Simulation summary

compound & symmetry & case & method & remark & computed VBM–CBM gap [eV] & measured \\
\hline
Co7NiSi16 & Fm-3m & - & r2SCAN meta-GGA & - & 0.00 & - \\
Ge$_3$As$_2$Te$_6$ & P6$_3$mc, No. 186 & - & rev-vdW-DF2 & - & 0.18 & - \\
SrCaPrSbO$_6$ & P-1, No. 2 & - & HSE06 hybrid DFT & 4f levels left out & 5.32 & - \\
Sr$_2$VO$_4$I & Pbcm, No. 57 & - & r2SCAN meta-GGA & - & 3.19 & - \\
Al2C & P63/mmc & - & HSE06 hybrid DFT & - & 0.38 & - \\
Ni$_3$In & P6$_3$/mmc, No. 194 & spin-unpolarized & r2SCAN+rVV10 & - & 0.00 & Ni3In (P63/mmc): band gap = 0 eV (a metal, no gap) \\
KMo2O4F5 & Pnma & - & HSE06+D3 & - & 4.70 & - \\
Na2HfCl6 & R-3 & - & HSE06+D3 & - & 5.48 & - \\
Ca3CdO4 & P4/mmm & - & HSE06 hybrid DFT & - & 3.25 & - \\
pyrite-type CoPS & - & - & r2SCAN+rVV10 & - & 1.42 & CoPS (pyrite-type derivative, tetragonal): band gap = 0.4 eV (298 K) \\
NaCa$_3$AlAs$_2$Se$_2$ & P2/m, No. 10 & - & an optimally tuned hybrid with spin-orbit coupling & - & 2.03 & - \\
Pt6TiV3Te3Se9S8 & P3 & - & r2SCAN meta-GGA & - & 0.00 & - \\